Task: estimate the HSE result for Ba1 Cl6 Zr1 (R-3, #148).
Answer: calculated bandgap 4.92 eV

Q: What does evGW0 from PBE give for Ca2NbN3 (P-1)?
A: The minimum direct band gap (evGW0) is 2.50 eV.

Task: estimate the GGA-PBE result for Li3(N3)Cl2 (C2/m) (compare: mixture).
Answer: PBE-optimized volume 14.58 A^3/atom and PBE formation energy -0.966 eV atom⁻¹

Task: estimate the r²SCAN result for Mo3 O8 Zn2 (P63mc, #186).
Answer: ρ_calc 6.36 g cm⁻³, E_hull (compound itself excluded from the hull) -31 meV/atom and atomization energy per atom 5.27 eV atom⁻¹

Task: estimate the r2SCAN+rVV10 result for Mg2 O9 Ta2 Zn2 (P3c1, #158).
Answer: net spin moment 0.00 Bohr magnetons per atom

Q: What does r2SCAN+rVV10 give for In4Se3S (R3m)?
A: The calculated bandgap is 0.91 eV.

Q: What does r²SCAN give for N1 Sc2 Sn1 (P63/mmc, #194)?
A: The phonon-limited resistivity at room temperature along the most conductive direction (r2SCAN) is 13.07 μΩ cm.

Q: What does HSE give for Cl4 I2 K2 Te1 (C2/m, #12)?
A: The calculated bandgap is 2.45 eV.

Task: estimate the r2SCAN+rVV10 result for cubic K2LiAlH6.
Answer: ρ_calc 1.70 g cm⁻³, E_hull (compound itself excluded from the hull) -23 meV/atom and atomization energy per atom 2.50 eV atom⁻¹
As measured, K2LiAlH6 (R-3m) has a density of 1.571 g/cm³.

Q: What does r2SCAN+rVV10 give for Ba1 F5 Hg2 Na1 (I4/mcm, #140)?
A: The net spin moment is 0.00 Bohr magnetons per atom.

Q: What does G0W0 with spin-orbit coupling give for Ba5 Sb4 (Cmce, #64)?
A: The calculated bandgap is 0.92 eV.

Q: What does r²SCAN give for Co1 Ge2 La1 (Cmcm, #63) (remark: the magnetic order is undecided)?
A: The net spin moment is 0.21 Bohr magnetons per atom.

Q: What does r2SCAN+rVV10 give for I1 S1 Sm1 (R-3m, #166) (remark: 4f levels left out)?
A: The calculated bandgap is 2.69 eV.

Task: estimate the r²SCAN result for antimony orthophosphate (SbPO4) (P21/m, #11).
Answer: maximum phonon frequency ω_max at the Gamma point (no NAC) 1105 cm-1, position of the strongest Raman peak between 120 and 400 cm⁻¹ 356 cm-1, scattering efficiency S of the strongest band at Raman shifts from 120 to 400 cm⁻¹ 381.4 10⁻⁹ per cm and steradian, total Raman scattering efficiency in the 120–400 cm⁻¹ range (excluding LO modes) 534.0 10⁻⁹ per cm and steradian and area of the most intense Raman band in the 120–400 cm⁻¹ range as a percentage of the full-spectrum area 45 %
When SbPO4 (P21/m) is measured, the highest zone-centre phonon is 1053 cm⁻¹ (monoclinic layered, powder, 300 K, Raman scattering).

Q: What does PBEsol with the coupling to phonons give for Cu1 Th2 (I4/mcm, #140)?
A: The linear specific heat coefficient is 14.59 mJ/(mol K²).

Q: What does r2SCAN+rVV10 give for silver indium disulfide (AgInS2) (R-3m, #166)?
A: The formation enthalpy is -0.55 eV atom⁻¹.